{"compound": "Cs₅CuBi₂ intermetallic", "space_group": "R-3m", "system": "(11-20) facet, 16.1 Å film", "method": "HISS+SOC", "calculated smallest direct gap [eV]": 0.285}
{"compound": "ThP₂S₆", "space_group": "P4₂/m", "method": "r2SCAN+SOC", "calculated smallest direct gap [eV]": 2.934}
{"compound": "Ca3InN3", "space_group": "P63/m", "method": "BLYP", "calculated smallest direct gap [eV]": 1.058}
{"compound": "Rb2K2BeAs2", "system": "(11-20) film, about 8 Å thick (on the ordered crystal's own axes), with Zn for the outermost Be", "method": "HISS", "calculated smallest direct gap [eV]": 0.915}
{"compound": "ordered Sn₀.₆Ge₀.₄Se₂", "space_group": "C2/m", "system": "2D sheet, 2 layers", "method": "rVV10", "remark": "doubtful: the gap is so narrow that the bands may be crossed or inverted", "calculated smallest direct gap [eV]": 0.110}
{"compound": "wurtzite aluminum phosphide", "measured": "AlP (F-43m): smallest direct gap = 3.62 eV (experimental value from Madelung's handbook)", "method": "GGA-PBEsol", "calculated smallest direct gap [eV]": 2.331}
{"compound": "SrThBr₆ (strontium thorium bromide)", "space_group": "Pmma", "system": "2D sheet, 2 layers", "method": "HISS", "calculated smallest direct gap [eV]": 4.280, "hole mass (harmonic mean over directions) [m_e]": 1.027}
{"compound": "PdSeICl", "space_group": "P-1", "system": "2D sheet, 1 layer", "method": "HSEsol", "calculated smallest direct gap [eV]": 2.185}
{"compound": "MgBe₂Te₃ (magnesium beryllium telluride)", "space_group": "Cc", "system": "(010) facet, 12.6 Å film", "method": "HISS", "calculated smallest direct gap [eV]": 3.220}
{"compound": "dibarium trisilicate (Ba₂Si₃O₈)", "space_group": "P2₁/c", "method": "HSE", "calculated smallest direct gap [eV]": 6.295}
{"compound": "TiNaK₂OF₅ (100)", "space_group": "I4mm", "system": "8.8 Å film", "method": "HSE", "calculated smallest direct gap [eV]": 5.919}
{"compound": "SrCa3Ge2", "space_group": "Pmc21", "system": "(110) surface, 8.5 Å film", "method": "HSE", "calculated smallest direct gap [eV]": 0.424}